Calculated properties

ScMoO4 (P-1), without spin polarization by DFT (r2SCAN) -> volume 11 Å³ per atom
Ba2CuScO4 (P4/mmm) by r2SCAN0 -> formation energy -2.8 eV per atom
Dy4MgS7(010) surface (Cm) by r2SCAN+rVV10 -> surface energy 1.2 J/m²
CaGa9ZrO15(BO3) (P6_3/m) by hybrid DFT (HSE06) -> calculated band gap 5.4 eV
Cs2CdSnSe4 (I-42m) by a photodiode's simulation (drift-diffusion, with HSE06's gap and AMSET on r2SCAN's bands) -> saturation current density 3207.5 A/cm²
AcSiSe3 (P21/c) by r2SCAN+D4 -> bulk modulus 44 GPa
PbGe3(111) surface (P-4m2) by DFT (r2SCAN) -> work function 4.0 eV
Ba5OS4(130) surface (I4) by r2SCAN+rVV10 -> ionization potential 4.2 eV
Cd3Te2S (P3m1) by r2SCAN+rVV10 -> volume 31 Å³ per atom
B1 TiC by G₀W₀@HSE06 with spin-orbit coupling -> margin of the class by G0W0 0.06 eV
Ni3As2 (P-4m2) by DFT (r2SCAN) -> density 7.91 g/cm³, energy above competing phases 135 meV/atom, cohesive energy 4.10 eV/atom, states at Fermi level 0.78 per eV per atom [experimental value: Ni3As2 (tetragonal): density 7.86 g/cm³ (273 K)]
Sc2GeTe4 (C2/m) by hybrid DFT (HSE06) -> lattice thermal conductivity in its best direction at 300 K by the Boltzmann equation in HSE06 1.04 W/(m K)
rocksalt SnS by r2SCAN+rVV10 -> volume 24 Å³ per atom [experimental value: volume 24.39 Å³/atom (diffraction)]
Cu2Al2SeS3 (C2) by DFT (r2SCAN) -> volume 19 Å³ per atom
Mg2C (Fm-3m) by DFT (r2SCAN) -> density 2.53 g/cm³, energy above competing phases 161 meV/atom, cohesive energy 3.52 eV/atom [experimental value: density 2.503 g/cm³ (cubic)]
pyrite-type RhSe2(100) surface (Pa-3) by DFT (r2SCAN) -> work function 4.8 eV
alpha-ZnP2 (P43212) by hybrid DFT (HSE06) -> net magnetic moment 0.0 μB per atom
BaPtTeO6 (P312) by DFT (r2SCAN) -> volume 16 Å³ per atom
YWN2 (Pnma) by Boltzmann equation in r2SCAN+rVV10 -> share of the lattice thermal conductivity that is tunnelling between modes at 300 K by the Boltzmann equation in r2SCAN 0.89 %, mean width of the phonons, as a share of their frequency, at 300 K by the Boltzmann equation in r2SCAN 0.46 %
stannite-type Cu2ZnSiTe4, wavelength: 980, thickness: 1500, diameter: 30, bias: 3, gap: G0W0, bands: hse06 by AMSET (on HSE06's bands) -> mobility of electrons in the photodiode 528.9 cm²/(V s), mobility of holes in the photodiode 276.2 cm²/(V s)
Cs2Cu2TiTe4 (C222) by hybrid DFT (HSE06) -> calculated least direct gap 2.01 eV
La2Co2Br(0001) surface (P-6m2) by DFT (r2SCAN) -> work function 3.5 eV
V12O29 (C2/m) by DFT (r2SCAN) (remark: the magnetic order is undecided) -> net magnetic moment 0.0 μB per atom
NbCoSn half-Heusler by strained cells' stresses (r2SCAN) -> longitudinal modulus, as AMSET was given it 283 GPa